At the HSE06@PBE level, ordered Mg0.5Hg0.5S (P-4m2, tetragonal) (biaxially strained by -2.4% in the (001) plane) shows a theoretical Eg of 2.12 eV. At the r2SCAN level, Si2CGe (Pm) (-2.25% biaxial strain in the (001) plane) shows a theoretical Eg of 0.00 eV. At the LAK level, ordered HfSnS3.5Te0.5 (Cm, monoclinic) (at 6 gigapascals) shows a theoretical Eg of 0.36 eV. According to vdW-DF2, Ga2AlN3 (R3, rhombohedral) (+2.4% equibiaxial strain in (0001), other strain components zero) has a theoretical Eg of 2.20 eV. Experimentally, Ga2AlN3 (alloy, P63mc) has a band gap of 4.09 eV (film, photoluminescence peak).